Simulation summary

According to DD-r²SCANH with spin-orbit coupling, CuAg2AsS4 (space group #31) has a calculated band gap of 1.12 eV.

At the DFT-HSE06 level, AgInTe2 (silver indium telluride) (space group #26) shows a magnetic moment of 0.00 μB/atom.

At the DFT-r2SCAN level, La2Zn2I (lanthanum zinc iodide) (space group #166) shows a largest atomic moment of 0.16 μB, a magnetisation of 0.00 T, a size of the spin polarisation at Fermi level of 0.0 % and a lead of parallel spins over the best other order of -4 meV per magnetic atom.

At the PBEsol, harmonic level, Gd2NiCoO6 (gadolinium nickel cobalt oxide) (space group #148) shows a lowest optical phonon at Γ (negative if imaginary) by PBEsol of 63 cm⁻¹, a highest phonon at Γ without the LO shift by PBEsol of 602 cm⁻¹, a lowest phonon among the waves that double the cell (negative if imaginary) by PBEsol of 21 cm⁻¹, a most imaginary phonon (negative, or 0 if there is none) by PBEsol of 0 cm⁻¹, a top of the phonon spectrum by PBEsol of 610 cm⁻¹ and a mean phonon frequency by PBEsol of 308 cm⁻¹.

At the Boltzmann equation in r²SCAN level, alpha-MgH2 (space group P42/mnm) shows a share of the lattice thermal conductivity that is tunnelling between modes at 300 K by the Boltzmann equation in r2SCAN of 0.0 %, a mean lattice thermal conductivity in r2SCAN at 300 K of 37.6 W/(m K), a ratio of the best direction's lattice thermal conductivity to the worst's at 300 K by the Boltzmann equation in r2SCAN of 1.46, a lattice thermal conductivity in its worst direction at 300 K by the Boltzmann equation in r2SCAN of 32.61 W/(m K) and a mean width of the phonons, as a share of their frequency, at 300 K by the Boltzmann equation in r2SCAN of 0.9 %.

According to r²SCAN+rVV10, LiScO2 (lithium scandium oxide) (space group #141) (gap: HSE06, wavelength: 589, thickness: 500) has a calculated Kane energy of the transition across the least direct gap of 0.00 eV.

At the a learned potential, harmonic, on a structure that the potential relaxed and DFT didn't level, SbCl5 (space group #194) shows a lowest optical phonon at Γ (negative if imaginary) by a learned potential of -17 cm⁻¹, a highest phonon at Γ without the LO shift by a learned potential of 406 cm⁻¹, a lowest phonon among the waves that double the cell (negative if imaginary) by a learned potential of -17 cm⁻¹, a most imaginary phonon (negative, or 0 if there is none) by a learned potential of -17 cm⁻¹ and a top of the phonon spectrum by a learned potential of 426 cm⁻¹.

According to DFT-r2SCAN, CaY3Co2 intermetallic (space group #156) has a formation energy of -0.04 eV/atom.

According to r²SCAN, for the best-conducting or the mean polarisation, LiCuAl2 intermetallic (space group #225) (remark: above a zero of ε1 at 0.85 eV that is too damped to count) has an energy of the lowest plasmon for the best-conducting or the mean polarisation of 15.40 eV.

According to DFT-r2SCAN, ZrNi2Pt intermetallic (space group #139) has a volume of 14.1 Å³/atom.

At the DFT-PBE level, Nb5S (niobium sulfide) (space group #38) shows a volume of 17.4 Å³/atom.

At the DFT-r2SCAN level, La3SiH4 (space group P4/mmm) shows a magnetic moment of 0.00 μB/atom.

According to r²SCAN+rVV10, InLiGeTe4 (space group #7) has a formation energy of -0.41 eV/atom.

According to DFT-r2SCAN, Ga4GeSiTe2 (space group #82) has a density of 5.04 g/cm³, an energy above competing phases of 13 meV/atom and a cohesive energy of 3.28 eV/atom.

Experimentally, HfN (Fm-3m) has a volume of 11.53 Å³/atom (diffraction) and a formation enthalpy of -369.3 kJ/mol, or -1.914 eV/atom (298 K). At the DFT (LDA) level, δ-HfN (compare: structure) shows a volume in LDA of 11.15 Å³ per atom and a formation energy in LDA of -2.106 eV per atom.

According to r²SCAN+rVV10, K2MgP (space group P4/nmm) has a formation energy of -0.55 eV/atom.

According to DFT-r2SCAN, RbCu4HgP2 (rubidium copper mercury phosphide) (space group #139) has a highest vibration at Γ, without the longitudinal shift of 435 cm⁻¹ and a lowest optical vibration of -52 cm⁻¹.

At the DFT-r2SCAN level, LaMg2Al intermetallic (space group #216) shows a volume of 24.3 Å³/atom.

When Tl2HgSnSe4 (I-42m) is measured, the density is 7.7871 g/cm³ (tetragonal, X-ray density). According to r²SCAN+rVV10, Tl2HgSnSe4 (thallium mercury tin selenide) (space group #121) has a density of 7.73 g/cm³, an energy above competing phases of -13 meV/atom and a cohesive energy of 2.88 eV/atom.

When MnSe (P63mc) is measured, the volume is 24.70 Å³/atom (diffraction). At the r²SCAN+rVV10 level, NiAs-type MnSe shows a volume of 19.4 Å³/atom.

According to DFT-r2SCAN, Zn14I2O21 (space group #162) has a volume of 11.2 Å³/atom.

In the lab, CuBe (Pm-3m) shows a volume of 9.82 Å³/atom (diffraction). According to DFT-PBE, CuBe (space group Pm-3m) has a volume of 9.8 Å³/atom.

At the r²SCAN, of the electrons alone, at long wavelengths level, PaReO6 (protactinium rhenium oxide) (space group #148) shows a refractive index of 2.440 and a birefringence of 0.067.

According to r²SCAN+rVV10, P2TeO7 (space group #4) has a calculated band gap of 4.36 eV.

At the DFT-HSE06 level, Rb2KBi intermetallic (space group #194) shows a calculated band gap of 0.41 eV.

According to r²SCAN with independent particles and HSE06's gap, at 589 nm, MgTi2O10As2 (space group #14) has a birefringence at 589 nm, if that lies below the direct gap of 0.171 and a refractive index at 589 nm, if that lies below the direct gap of 1.92.

According to DFT-HSE06, Rb4ZnBeO4 (rubidium zinc beryllium oxide) (space group #23) has a calculated band gap of 3.62 eV.

According to r²SCAN+rVV10, NaTl3Th2Te6 (sodium thallium thorium telluride) (space group #12) has a static dielectric constant of 18.6.

Measurements on ZrO2 (P21/c) find a smallest direct gap of 5.3 eV (monoclinic, electron energy loss spectroscopy). At the r²SCAN+rVV10 level, monoclinic ZrO2 shows a calculated least direct gap of 4.20 eV.

Experiment gives TiO5S (orthorhombic, Pmn21) a density of 2.96 g/cm³. According to r²SCAN+rVV10, TiO5S (space group #85) has a density of 3.44 g/cm³, an energy above competing phases of 31 meV/atom and a cohesive energy of 5.41 eV/atom.

At the DFT-PBEsol level, MgPd6PbB (magnesium palladium lead boride) (space group #216) shows a mean linear thermal expansion at 300 K in the full quasi-harmonic approximation by PBEsol of 13.1 10⁻⁶/K and a share of the other modes' expansion at 300 K that stiffening modes cancel, by PBEsol of 0.0 %.

At the DFT-HSE06 level, CdCs2P2O7 (space group #15) shows a calculated least direct gap of 5.74 eV.